DFT results

Task: estimate the PBE+D3 result for InGaSeTe (P-6m2) (+3.6% uniaxial strain along [11-20]).
Answer: volume per atom 31.4 Å³ per atom

Task: estimate the DFT-LDA result for a 2D form of Sb2Ge3O9.
Answer: ionization energy 6.62 eV

Task: estimate the DFT (PBEsol) result for PtCo3Si8 (C2/m, monoclinic).
Answer: volume per atom 13.2 Å³ per atom

Q: What does r2SCAN meta-GGA give for α-PbO2-type SnO2 (Pbcn, orthorhombic) (uniaxially strained by -1.5% along [100])?
A: The calculated min. direct gap is 2.135 eV.
When SnO2 (Pbcn) is measured, the band gap is 3.74 eV (film, optical transmission).